| Formula | Symmetry | Case | Theory | Remark | Result | measured |
|---|---|---|---|---|---|---|
| cubic Cs2TiF6 (caesium hexafluorotitanate) | Fm-3m, no. 225 | - | DFT (PBEsol) | - | cell volume per atom 20.2 Å³ per atom | Cs2TiF6 (P-3m1): volume 18.59 Å³/atom (295 K, diffraction) |
| monoclinic BaN6 (barium diazide) | P2_1/m, no. 11 | - | HISS | - | calculated direct band gap 5.644 eV | - |
| CsAgS3 | C2/c | - | TASK | - | conduction-band effective mass 0.85 m_e | - |
| trigonal PtAu2 intermetallic | P-3m1, no. 164 | - | TM | doubtful: it includes the strain energy of another functional's geometry | ΔHf 0.02 eV/atom | - |
| orthorhombic cadmium zinc telluride CdZn2Te3 | Cmc2_1, no. 36 | (100)-oriented surface, t_film = 13.1 Å | HSEsol | - | calculated Eg 2.44 eV | - |
| CuAu-ordered copper indium disulfide | - | Na_In defect, 1 out of 8 | MACE-MPA-0 (machine-learned potential) | - | substitutional energy -0.09 eV | - |
| tetragonal MgHf2Zr intermetallic | P4mm, no. 99 | In_Mg defect, 1 out of 9 | r2SCAN+SOC | doubtful: it includes the strain energy of another functional's geometry | substitutional energy -1.09 eV | - |
| trigonal titanium cobalt germanide TiCoGe | P31m, no. 157 | Bi_Co defect, 1 out of 9 | hybrid DFT (HSE06) | doubtful: it relaxed to a cell whose proportions differ from the given one's by over 8% | N(E) within ~0.4 eV of EF 0.336 states/eV per atom; DOS spin polarization near EF 34.38 %; cell spin magnetic moment 13.82 Bohr magnetons; largest single-site spin moment (m_max) 1.797 Bohr magnetons | - |
| SrH4N2 | I41/amd | (001) surface, 5.5 Å film | DFT (PBEsol) | - | surface energy σ 0.38 J/m^2 | - |
| Mg2PdSn2 intermetallic | - | slab cut parallel to the (101) plane, slab thickness of about 9 Å, indexed in the ordered cell, Mg atoms nearest the surface replaced with Zn | hybrid DFT (HSE06) | - | work function φ 4.12 eV | - |
| Ca4Zn3In | Fmmm | - | DFT (PBEsol) | - | N(E) within ~0.4 eV of EF 0.609 states/eV per atom | - |
| MgMn2Cl6 | C2/m | - | vdW-DF2 | not the ground state | calculated Eg 1.66 eV | - |